Calculated properties

Task: estimate the r²SCAN+rVV10 result for chalcopyrite silver aluminum ditelluride(110) surface.
Answer: surface formation energy 0.43 J/m2

Q: What does r²SCAN, with independent particles give for Pt5Fe2 (C2/c, No. 15)?
A: The film extinction coefficient at 248 nm is 2.30 and the n (film, λ = 248 nm) is 1.43.

Q: What does GGA-PBEsol give for Co2HoGe2 (I4/mmm, No. 139)?
A: The formation enthalpy is -0.67 eV per atom.

Task: estimate the HSE result for Mg4Te3Se (P-4m2).
Answer: calculated minimum direct energy gap 3.06 eV

Task: estimate the r²SCAN result for SnNi2Er6(101) surface (Immm, No. 71) (no spin).
Answer: surface formation energy 1.16 J/m2

Q: What does r²SCAN+DMFT at 600 K with no U on the anions, paramagnetic give for O3-TiNaO2?
A: The first plasmon energy from dynamical mean-field theory, for the best-conducting or mean polarisation is 1.96 eV.

Task: estimate the Boltzmann equation in r²SCAN result for Hf2CN4 (P-3m1, No. 164).
Answer: Wigner coherence term as a fraction of the total lattice thermal conductivity at 300 K (r2SCAN, Boltzmann transport) 5.95 %, κ_ph anisotropy ratio (max/min, 300 K, r2SCAN-BTE) 1.28, lattice thermal conductivity along the least conductive direction at 300 K (BTE, r2SCAN) 2.95 W m-1 K-1, mean fractional phonon linewidth at T = 300 K from r²SCAN Boltzmann transport calculations 3.68 %, direction-averaged lattice contribution to the thermal conductivity at 300 K from Boltzmann transport theory at the r2SCAN level 3.49 W m-1 K-1 and r2SCAN orientationally averaged lattice thermal conductivity κ_lat for 20 nm grains at 300 K 2.21 W m-1 K-1

Task: estimate the r²SCAN+rVV10 result for CsScS2O8(0001) surface (P-3m1, No. 164).
Answer: surface formation energy 0.32 J/m2

Task: estimate the r²SCAN result for alpha-quartz-type ferric orthophosphate (P3121, No. 152).
Answer: mean atomic volume 13.8 Å³/atom
In the lab, it shows a volume of 13.66 Å³/atom (293 K, diffraction).

Task: estimate the HSE result for Ta3NaO8 (Ibam, No. 72).
Answer: calculated minimum direct energy gap 4.44 eV

Task: estimate the r²SCAN result for ZrHf3C2(01-15) surface (R-3m, No. 166).
Answer: surface formation energy 2.07 J/m2

Task: estimate the r²SCAN+rVV10 result for Ca3NF3 (Pm-3m).
Answer: K_0 84 GPa

Q: What does r²SCAN+rVV10 give for Th6PtC4 (C2/m)?
A: The mean atomic volume is 21.7 Å³/atom.

Q: What does r²SCAN give for PtTiSi (Pnma, No. 62)?
A: The mean atomic volume is 14.8 Å³/atom.

Q: What does r²SCANh give for strontium pyroniobate (Cmcm, No. 63)?
A: The mean atomic volume is 13.9 Å³/atom.
Experiment gives Sr2Nb2O7 (Cmc21) a volume of 13.58 Å³/atom (diffraction).

Q: What does r²SCAN give for the (001) surface of Y3Al4 (Immm)?
A: The surface formation energy is 0.96 J/m2.

Q: What does r²SCAN with the coupling to phonons give for Ga2La2Se (R-3m, No. 166)?
A: The Sommerfeld coefficient γ (r2SCAN, SOC-corrected where applicable) is 5.40 mJ/(mol K²).

Q: What does linear response in r²SCAN give for Cu3SeBr2 (Imm2, No. 44)?
A: The electron-phonon coupling strength is 0.28.

Task: estimate the r²SCAN result for TiHf2O6(301) surface (C2/c, No. 15).
Answer: surface formation energy 1.28 J/m2

Q: What does r²SCAN give for erbium oxyorthosilicate (P21/c, No. 14) (remark: 4f levels left out)?
A: The calculated energy gap is 5.46 eV.

Task: estimate the r²SCAN result for Mo2VTi2(11-20) surface (R-3m, No. 166).
Answer: WF 4.44 eV

Q: What does r²SCAN give for Ru2Ra3O9 (R-3c, No. 167)?
A: The mean atomic volume is 15.3 Å³/atom.

Q: What does r²SCAN give for Sn2Hf5 (Cmcm, No. 63)?
A: The density ρ is 11.96 g cm⁻³, the energy relative to competing phases is 39 meV atom⁻¹, the crystal binding energy relative to isolated atoms is 5.77 eV per atom and the D(E_F) is 0.55 per eV per atom.

Task: estimate the r²SCAN+rVV10 result for HfLa3O (Pm-3m, No. 221).
Answer: shear modulus μ 34 GPa and E 89 GPa